Computed values

| Formula | Symmetry | Case | Functional | Remark | Result | measured |
|---|---|---|---|---|---|---|
| Bi8NbO32Sb7 | P-1 | - | r2SCAN | - | calculated band-gap energy 3.24 eV | - |
| Ba2ZnSe3 | Pnma | - | HSE06 | - | calculated band-gap energy 2.65 eV | - |
| Ti3IrN | Cmcm | - | r2SCAN | - | calculated band-gap energy 0.00 eV | - |
| Rb2GeTe5 | I4/mcm | - | the study of doping limits (r²SCAN+rVV10, against HSE06's band edges) | - | depth of the n-type pinning level below the bottom of the conduction band 0.23 eV | - |
| Lu8Y7ScO24 | P-3m1 | - | r²SCAN0 | - | enthalpy of formation -3.81 eV/atom | - |
| Ge2MnSe4 | C2/m | - | HSE06+D3 | - | calculated band-gap energy 1.33 eV | - |
| C16Ta8TiTm7 | P-1 | - | r²SCAN, harmonic | - | lowest Γ-point optical phonon frequency (r2SCAN, negative if imaginary) 85 cm^-1; highest Γ-point phonon frequency without LO-TO splitting (r2SCAN) 714 cm^-1; lowest wavenumber of the cell-doubling phonons calculated with r2SCAN (negative if imaginary) 65 cm^-1; max. imag. phonon freq. (r2SCAN, listed as negative, 0 if none) 0 cm^-1; ω_max (r2SCAN) 714 cm^-1; average phonon frequency ⟨ω⟩ calculated with r2SCAN 352 cm^-1 | - |
| orthorhombic perovskite strontium hafnate | Pnma | - | a fit to the RPA's screening (on r²SCAN's bands) | - | range-separation parameter of the model dielectric function 1.43 Å⁻¹ | - |
| (105)-oriented Ir3Rh2 surface | I4/mmm | slab: large | RPBE | - | S adsorption energy (RPBE) -2.043 eV | - |
| BiInTa2O8 | P2/c | - | HSE06 | - | calculated band-gap energy 4.46 eV | - |
| FeMn2Sn | Imm2 | - | r2SCAN | - | largest atomic magnetic moment 3.73 μ_B; saturation magnetization 0.00 T; absolute spin polarisation at the Fermi level 0.00 %; energetic preference for ferromagnetism over the lowest-lying alternative ordering -22 meV per magnetic atom | FeMn2Sn (alloy, P63/mmc): saturation moment per atom = 1.045 μB (5 K, neutron powder diffraction) |
| AlMoRu2 | Fm-3m | - | r2SCAN | - | density 9.60 g/cm^3; energy relative to competing phases 79 meV atom⁻¹; cohesive energy 5.81 eV/atom; Fermi-level density of states 0.62 per eV per atom | - |
| CsGeSe4Sm | P212121 | - | HSEsol | 4f levels left out | calculated minimum vertical gap between the valence and conduction bands 2.58 eV; calculated band gap with SOC 2.47 eV | band gap = 2.2 eV |
| LiSnBr3 | R3c | - | r²SCAN+rVV10 | - | calculated minimum vertical gap between the valence and conduction bands 3.45 eV | - |
| ordered Sc0.25Ga0.75N | Cm | - | DD-RSH-CAM with spin-orbit coupling | - | calculated band-gap energy 3.72 eV | - |
| Hf2Te | P4/nmm | - | r²SCAN+rVV10 | - | calculated band-gap energy 0.00 eV | - |